Calculated properties

Task: estimate the PBEsol result for a substitutional In impurity at the Zn site in TiPdZn2 (#123) (25% In).
Answer: density of states within about 0.4 eV of the Fermi level 0.737 states/eV per atom

Task: estimate the r2SCAN+rVV10 result for a substitutional In impurity at the Sn site in Sn3PbSe4 (#221) (1 in 12) (remark: doubtful: it includes the strain energy of another functional's geometry).
Answer: substitution energy -0.06 eV

Q: What does PBE give for N at a substitutional site in hexagonal-diamond Ge (under -2% of biaxial strain in the (0001) plane, 25% N)?
A: The lattice constant a is 3.983 Å, the lattice constant c is 5.687 Å, the mean distance from the doped site to its 4 nearest neighbours is 2.227 Å and the change in volume per atom is -15.61 %.

Task: estimate the PBEsol result for B2 RuAl (Pm-3m).
Answer: volume 13.2 Å³/atom
As measured, it has a volume of 13.39 Å³/atom (diffraction).

Q: What does LDA give for SnGeSi4O12 (#5) (remark: doubtful: it includes the strain energy of another functional's geometry)?
A: The energy of mixing from GeSi2O6 and SnSi2O6 in the C2 structure is 1.339 meV/atom.

Q: What does PBE give for PbFCl-type PrOCl?
A: The net moment is 0.67 μB/atom.

Task: estimate the PBE+D3(BJ) result for a substitutional Pb impurity at the Bi site (next to 6 Se) in Bi2Sb2Se3Te3 (#8) (1 in 6).
Answer: theoretical widest gap near the Fermi level 0.268 eV and theoretical gap between filled and empty levels 0.000 eV

Task: estimate the WC result for the (11-20) surface of Li4Mg2AuGa (R3m) (11.5 Å film) (remark: doubtful: it includes the strain energy of another functional's geometry).
Answer: surface energy 0.93 J/m2

Q: What does PBEsol give for the (11-20) surface of Li4AuCuSb2 (R3m) (6.8 Å film)?
A: The electron affinity is 3.62 eV.

Task: estimate the PBE result for a substitutional B impurity at the C site (site 3 of 4) in Si2CGe (#156) (1 in 12).
Answer: density of states within about 0.4 eV of the Fermi level 0.158 states/eV per atom

Task: estimate the PBE result for a neutral vacant Bi site (4-fold site) in Lu2IrAgBi2 (#160) (24-atom cell, from the pure elements).
Answer: defect formation energy 2.80 eV

Q: What does rev-vdW-DF2 give for a two-dimensional crystal of orthorhombic GeSe (4 layers) (remark: doubtful)?
A: The cleavage energy is 0.45 J/m2.

Q: What does TPSS give for a substitutional Ga impurity at the Si site (site 1 of 2) in GeSi3O8 (#81) (1 in 6)?
A: The net spin moment of the cell is 1 μB and the largest spin moment on one atom is 0.376 μB.

Task: estimate the PBEsol result for a neutral Co antisite on the Nb site in TiNbCo4 (#216) (24-atom cell, from the pure elements).
Answer: defect formation energy 1.08 eV

Q: What does PBEsol give for a neutral vacant O site in TiO2 (#180) (27-atom cell)?
A: The mean outward shift of the defect site's first shell of neighbours is -0.162 Å and the largest shift of a host atom is 0.342 Å.

Task: estimate the revPBE result for the (11-20) surface of BaSrF4 (R-3m) (8.6 Å film).
Answer: electron affinity 0.89 eV

Q: What does HSE06@PBE give for the (110) surface of CsKSnCl6 (#216) (11.2 Å film)?
A: The theoretical band gap is 3.95 eV.

Q: What does PW91 give for the (110) surface of CdZnO2 (#123) (9.1 Å film)?
A: The work function is 4.58 eV.

Task: estimate the r2SCAN result for Nb2Cr2CN (P4mm).
Answer: lattice constant a 3.048 Å and lattice constant c 7.288 Å

Task: estimate the BLYP result for TiPdSi2 (#11).
Answer: density of states within about 0.2 eV of the Fermi level 0.331 states/eV per atom

Q: What does SevenNet-l3i5 (machine-learned potential) give for the (001) surface of rutile VO2 (7.1 Å film)?
A: The surface energy is 1.30 J/m2.

Task: estimate the LDA result for a two-dimensional crystal of CdI2-type HfS2 (4 layers).
Answer: theoretical smallest direct gap 1.714 eV

Task: estimate the PBEsol result for HfTa2Si6 (C222).
Answer: volume 14.8 Å³/atom

Q: What does PBEsol give for a substitutional Mn impurity at the Fe site in FeNiCu (#156) (1 in 9)?
A: The lattice constant a is 2.481 Å, the lattice constant c is 6.156 Å, the mean distance from the doped site to its 12 nearest neighbours is 2.495 Å and the change in volume per atom is 0.001 %.